{"compound": "Ba4Ta3O8N2", "space_group": "I4/mmm", "method": "DFT-r2SCAN", "formation energy per atom [eV/atom]": -2.82}
{"compound": "TON-SiO2 (10 –CH2– linkers)", "method": "Our DFT code (rVV10)", "refr. index": 1.599, "DC dielectric constant": 3.97, "mass density (ρ) [g/cm^3]": 1.73}
{"compound": "PdSc3", "space_group": "No. 62", "method": "DFT-r2SCAN", "formation energy per atom [eV/atom]": -0.46}
{"compound": "Hf2As2S7", "space_group": "No. 6", "method": "DFT-HSE06", "calculated direct band gap [eV]": 1.43}
{"compound": "ThLa3ON3", "space_group": "No. 221", "system": "(310) surface", "method": "DFT-r2SCAN", "surface energy γ [J/m²]": 1.11}
{"compound": "GeCl3(CN)", "method": "VASP (PBE-MBD)", "lattice energy E_latt [kJ/mol]": 44.1, "Vm [cm³/mol]": 96.0}
{"compound": "anti-PbO-type CoSe", "method": "DFT-r2SCAN", "volume per atom [A^3/atom]": 19.3, "experimental value": "CoSe (P63/mmc): volume 15.12 Å³/atom (diffraction)"}
{"compound": "SiO2: α-quartz with 3 C and 1 H added, and 3 Si removed, in charge state +1, structure 706e89", "method": "Our DFT code (PBEsol)", "total energy change from the initial state [eV]": -7.99}